DFT results

PtFe4 (space group R-3m); PBE; density of states within about 0.2 eV of the Fermi level 0.745 states/eV per atom; spin polarisation near the Fermi level -55.24 %; largest spin moment on one atom 2.734 μB
Ru5Co3Ni2 (space group Cmmm); MACE-MPA-0 (machine-learned potential) (remark: without LO-TO splitting); highest zone-center phonon frequency 201 cm-1
Na6AsPSe8 (space group P-4), -0.75% biaxial strain in the (001) plane; PBEsol; energy relative to the unstrained cell 0.489 meV/atom; mean in-plane stress, positive in tension -0.320 GPa
RuGe2 (space group Cmce); LDA; volume 15.9 Å³/atom
AlFeY2O6 (space group Fm-3m), P = 5 GPa; LAK; calculated band gap 0.00 eV
Zr2S2SeTe, 2D slab, +6% equibiaxial in-plane strain; PBE (remark: doubtful); ionization energy 5.56 eV
Co2Ti2GeSi (space group P-6), +3% [0001] uniaxial strain; WC; density of states within about 0.4 eV of the Fermi level 0.737 states/eV per atom
Hf2SrBaO6 (space group P4/mmm), (001) biaxial strain, ε = -1.5%; LDA; calculated smallest direct gap 3.522 eV
TiZrPbSnO6 (space group Imm2); r2SCAN; lattice constant a 5.618 Å; lattice constant b 5.678 Å; lattice constant c 8.557 Å; density 6.826 g/cm³; mean distance to the nearest neighbour 2.024 Å; shortest distance from O to its first shell of neighbours 1.784 Å
GaIn3O6 (space group R3); HSE06; calculated smallest direct gap 3.124 eV
SnSi11 (space group Cm), P = 6 GPa; LDA; calculated band gap 0.00 eV
Si2GeSn (space group P3m1), +3% biaxial strain in the (0001) plane, other dimensions held; PBE; energy relative to the unstrained cell 20.15 meV/atom; mean in-plane stress, positive in tension 4.067 GPa
D022 Ni3V (space group I4/mmm), P = 1.5 GPa; PBEsol; volume 10.7 Å³/atom; vs expt.: Ni3V (I4/mmm) at ambient pressure: volume 11.31 Å³/atom (diffraction)
Pd4Y3 (space group R-3), +4.5% [0001] uniaxial strain; r2SCAN; mean transverse strain -1.533 %
VZr5N6 (space group C2/m); PBEsol; mean distance from the V site to its 6 nearest neighbours 2.224 Å
Al2ScLaO6 (space group Imm2); revTPSS; formation energy -3.30 eV/atom
Cu4ScY3 (space group Im-3m), (001) biaxial strain, ε = +3%; PBE (remark: doubtful: the k-mesh, or the interpolation on it, may be too coarse); density of states within about 0.2 eV of the Fermi level 0.685 states/eV per atom
β-NbNO, (001) biaxial strain, ε = +3%; PBE (remark: doubtful); hole mass (harmonic mean over directions) 1.157 m_e
Al6PAs2Sb3 (space group P3m1), +2.25% biaxial strain in the (0001) plane, other dimensions held; PBEsol; mean electron effective mass 0.19 m_e
Mg5Cd2O7 (space group C2/m); PBEsol; volume 10.5 Å³/atom
ZrSiSe (space group P4/nmm), using the ZrSiS cell parameters; MACE-MPA-0 (machine-learned potential); shear modulus (Hill average) 117.4 GPa; Young's modulus (Hill average) 296.8 GPa; elastic constant C11 352.7 GPa; elastic constant C12 162.8 GPa; elastic constant C13 133.7 GPa; elastic constant C33 327.6 GPa
Sn7Si (space group P-43m); GFN1-xTB (tight binding); bulk modulus 61 GPa
NbSiC2 (space group P3m1); PET-OMat-S (machine-learned potential); elastic constant C44 21.64 GPa; Poisson's ratio (Hill average) 0.357
YScN2 (space group P4/mmm); WC (remark: without LO-TO splitting); highest zone-center phonon frequency 527 cm-1